{"compound": "CsZnP", "space_group": "P-6m2", "system": "-0.8% [1-100] uniaxial strain", "method": "mTASK", "electron band mass [m_e]": 0.38}
{"compound": "SO2", "space_group": "Aea2", "method": "PET-OMat-S+D3(BJ) (machine-learned potential)", "volume per atom [Å^3/atom]": 17.9, "experiment": "volume = 18.45 Å³/atom (143 K, diffraction)"}